DFT results

* trigonal ordered CdS0.5Se0.5 (space group P3m1), uniaxial strain ε = +1.5% along [11-20]: WC calculated minimum direct band gap 0.577 eV
* ZrSiSe4 (space group P-4m2), at 1 GPa: DFT-PBEsol cell length a 4.398 angstrom, unit cell dimension c 6.813 angstrom, density 5.484 g/cm3, mean nearest-neighbor separation 2.534 angstrom, shortest Se–neighbor distance in the first coordination shell 2.505 angstrom, longest Se bond length in the first coordination shell 2.563 angstrom
* monoclinic GaIn2N3 (space group Pm), uniaxial strain ε = +2.4% along [010]: DFT-PBEsol strain energy 4.038 meV per atom, uniaxial normal stress (compression negative) 3.894 GPa
* orthorhombic AlAs3Ga2 (space group Imm2), ε_biax = +1.6% in the (001) plane: DFT-PBEsol cell volume per atom 23 Å3/atom
* trigonal ordered InTe0.25Se0.625S0.125 (space group P3m1): PBE+D3(BJ) cell length a 4.076 angstrom, unit cell dimension c 33.58 angstrom, density 5.502 g/cm3, mean nearest-neighbor separation 2.687 angstrom
* ZrTiO4 (space group Pmn21), +2% biaxial strain in the (001) plane, other dimensions held: DFT (LDA) calculated band-gap energy 3.1 eV [experiment: unstrained ZrTiO4 (alloy, Pbcn): band gap 3.65 eV (diffuse reflectance at room temperature)]
* monoclinic HfPtSe4 (space group P2/m): rSCAN (remark: doubtful: it includes the strain energy of another functional's geometry) formation enthalpy -0.9 eV per atom
* rhombohedral Al2LaSe6Y (space group R32): vdW-DF-cx harmonic mean of the directional hole effective masses 0.298 m₀
* monoclinic Ge2NiPt7Si6 (space group Pm), uniaxial strain ε = -0.8% along [100]: DFT (LDA) density of states within about 0.4 eV of the Fermi energy 0.261 states/eV per atom, strain energy 0.631 meV per atom, uniaxial normal stress (compression negative) -1.733 GPa
* rhombohedral Ag2Sn2SrZr (space group R3m), ε_biax = +0.8% in the (0001) plane: DFT-PBEsol relative change in the (0001) interplanar spacing -0.899 %
* trigonal AlB3N4 (space group P3m1): r2SCAN+D4 electron band mass 0.72 m₀
* rhombohedral ordered AlP0.625As0.25Sb0.125 (space group R3m): DFT (r2SCAN) (remark: doubtful: it includes the strain energy of another functional's geometry) formation enthalpy -0.6 eV per atom
* warwickite Fe2BO4 (space group Pnma): PBE+U cell volume per atom 10 Å3/atom [experiment: Fe2BO4 (P21/c): volume 9.83 Å³/atom (diffraction)]
* rhombohedral ordered AlP0.4As0.6 (space group R3m): PBE+D3 cell volume per atom 22 Å3/atom
* cubic FeNi6Pt (space group Fm-3m), ε_biax = +0.75% in the (001) plane: EAM (force field) cell volume per atom 11 Å3/atom
* rhombohedral tungsten monocarbide (WC) (space group R3m): DFT (LDA) cell volume per atom 10 Å3/atom [experiment: WC (P-6m2): volume 10.38 Å³/atom (300 K, diffraction)]
* rhombohedral AlGa5N6 (space group R3), uniaxial strain ε = -1% along [0001]: DFT-PBEsol harmonic mean of the directional hole effective masses 0.544 m₀, strain energy 1.242 meV per atom, uniaxial normal stress (compression negative) -3.428 GPa
* orthorhombic Ga2InSb3 (space group Imm2): PET-OMAD-S (machine-learned potential) B0 45 GPa
* BeMg3O4 (space group I-42m): AM05 calculated band-gap energy 4.0 eV
* monoclinic ordered Ge0.5Si0.5O2 (space group C2): DFT (LDA) density 3.076 g/cm3, mean nearest-neighbor separation 1.650 angstrom, cell length a 4.862 angstrom, b 8.846 angstrom, unit cell dimension c 8.273 angstrom
* Ba3ZrNb2O9 (space group P-3m1): MACE-MPA-0 (machine-learned potential) modulus of rigidity (Hill average) 72.21 GPa, isotropic Young's modulus in the Voigt–Reuss–Hill (VRH) scheme 186.7 GPa, elastic modulus C11 242.4 GPa, elastic modulus C12 99.59 GPa, elastic modulus C13 109.6 GPa, elastic modulus C33 231.8 GPa
* monoclinic HfIr2NbO8 (space group C2/m), uniaxial strain ε = +2% along [001]: DFT (LDA) density of states within about 0.4 eV of the Fermi energy 0.319 states/eV per atom
* ScPbPBr2 (space group P-6m2): r2SCAN+rVV10 lowest optical-branch frequency at the BZ center (negative for an imaginary mode) -61.47 1/cm
* HfNbC2 (space group P4/mmm): DFT (r2SCAN) B0 283 GPa